First-principles data

tetragonal ordered Mg0.2Hg0.8Se [I-4m2, No. 119]
functional: DFT-HSE06
calculated smallest direct gap: 0.426 eV

ilmenite-type MgGeO3 [R-3]
functional: DFT-HSE06
calculated smallest direct gap: 6.077 eV
measured: MgGeO3 (Pbca): optical gap 5.68 eV (polycrystal, 295 K, diffuse reflectance)

orthorhombic BaSn3Te4 (barium tin telluride) [Cmmm, No. 65]
functional: optB86b-vdW
calculated smallest direct gap: 0.470 eV

tetragonal AgMg2GaO4 (silver magnesium gallium oxide) [I-42m, No. 121]
functional: HISS
calculated smallest direct gap: 3.848 eV
harmonic average of the effective mass of holes over crystal directions: 2.083 m_e

trigonal aluminium telluride (Al2Te3) [P3m1, No. 156]
functional: DD-RSH-CAM
calculated smallest direct gap: 1.655 eV
measured: Al2Te3 (hexagonal, P63mc): band gap 2.2 eV

rhombohedral CdB2SiO6 [R-3, No. 148]
functional: DD-PBE0
calculated smallest direct gap: 7.760 eV

NaRhSe2 [R-3m]
functional: TM
calculated smallest direct gap: 0.899 eV

smithsonite (ZnCO3) [R-3c]
functional: DFT (LDA)
calculated smallest direct gap: 4.591 eV

CsRbLi3I5 [Cm]
functional: GW (G0W0@r2SCAN)
calculated smallest direct gap: 6.082 eV

tetragonal ordered Ge0.125Si0.875 [P-4m2, No. 115], +1.5% (001) biaxial strain
functional: GFN1-xTB (tight binding)
calculated smallest direct gap: 0.391 eV

AlInP2 [Pmn21]
functional: PBE0
calculated smallest direct gap: 2.956 eV
measured: Al0.5In0.5P (alloy, F-43m): smallest direct gap 2.69 eV (film, 5 K)

rhombohedral PbMgSSe [R3m, No. 160]
functional: ωB97X
calculated smallest direct gap: 5.740 eV

hexagonal zinc(II) selenide
functional: DD-RSH-CAM
calculated smallest direct gap: 2.896 eV
measured: band gap 2.8 eV (wurtzite)

monoclinic SnGe2Te3 [Cm, No. 8]
functional: HSE12
calculated smallest direct gap: 0.602 eV

rhombohedral GaCdAsS [R3m, No. 160], +2% biaxial strain parallel to (0001), zero out-of-plane strain
functional: GW (G0W0@HSE06)
calculated smallest direct gap: 1.535 eV

trigonal Zn5Hg3S5Se3 [P3m1, No. 156], +2.4% biaxial strain parallel to (0001), zero out-of-plane strain
functional: DFT-r2SCAN
calculated smallest direct gap: 0.244 eV

Lu2Se3 [R-3c]
functional: AM05
calculated smallest direct gap: 2.102 eV

tetragonal copper indium sulfide (CuInS2) [I-42d, No. 122], in the unit cell of CuInSe2
functional: DFT-HSE06
calculated smallest direct gap: 0.877 eV
measured: unstrained CuInS2 (chalcopyrite, I-42d): band gap 1.53 eV (single crystal, 300 K, spectroscopic ellipsometry)

MgCd2Se2Te [Imm2], on the lattice of MgZn2Se2Te
functional: DFT-HSE06
calculated smallest direct gap: 2.364 eV

orthorhombic lanthana (La2O3) [Pbcn, No. 60]
functional: DFT-HSE06
calculated smallest direct gap: 5.423 eV
measured: La2O3 (C-form, Ia-3): optical gap 5.6 eV (film, onset of strong absorption, UV absorption edge)

4H-germanium, +2.4% (11-20) biaxial strain
functional: HSE12s
calculated smallest direct gap: 0.233 eV
elastic strain energy: 15.19 meV per atom
average in-plane normal stress (+ tensile, − compressive): 4.311 GPa

orthorhombic ordered Sc0.5In0.5N [Pmmm, No. 47]
functional: DFT-PBEsol
calculated smallest direct gap: 1.223 eV

AlB2N2P [I-4m2], +3% uniaxial strain along [110], other dimensions held
functional: sX-LDA
calculated smallest direct gap: 1.872 eV

tetragonal BiAgOSe [P4/nmm, No. 129]
functional: r2SCANh
calculated smallest direct gap: 1.549 eV

rhombohedral ordered In0.4Al0.6N [R-3m, No. 166]
functional: HISS
calculated smallest direct gap: 4.515 eV

rhombohedral In2Ga2AlAs5 (indium gallium aluminum arsenide) [R3m, No. 160]
functional: evGW0@r2SCAN
calculated smallest direct gap: 0.948 eV

cubic Cs2TlInF6 (cesium thallium indium fluoride) [Fm-3m, No. 225]
functional: DD-RSH-CAM
calculated smallest direct gap: 7.837 eV

triclinic VCsOBrCl3 [P1, No. 1], -2% (100) biaxial strain
functional: OFR2
calculated smallest direct gap: 0.968 eV

tetragonal ordered CdS0.8Te0.2 [I-4, No. 82]
functional: DSH
calculated smallest direct gap: 2.265 eV
measured: CdS0.8Te0.2 (alloy, wurtzite, P63mc): optical gap 2.0 eV (film, direct allowed transition, optical transmission)

MgZnTe2 [Pmc21]
functional: DFT (LDA)
calculated smallest direct gap: 1.423 eV

tetragonal Pb4CdSSe4 [I-4m2, No. 119]
functional: DFT-HSE06
calculated smallest direct gap: 1.188 eV

monoclinic CdZn3W4O16 (cadmium zinc tungsten oxide) [P2, No. 3]
functional: DFT-HSE06
calculated smallest direct gap: 4.461 eV